Calculated properties

BaSnO₃ in #74, -1.6% uniaxial deformation along [001]; GGA-PBEsol; volume 14.0 Å³ per atom [observed: unstrained BaSnO3 (Pm-3m): volume 13.87 Å³/atom (diffraction)]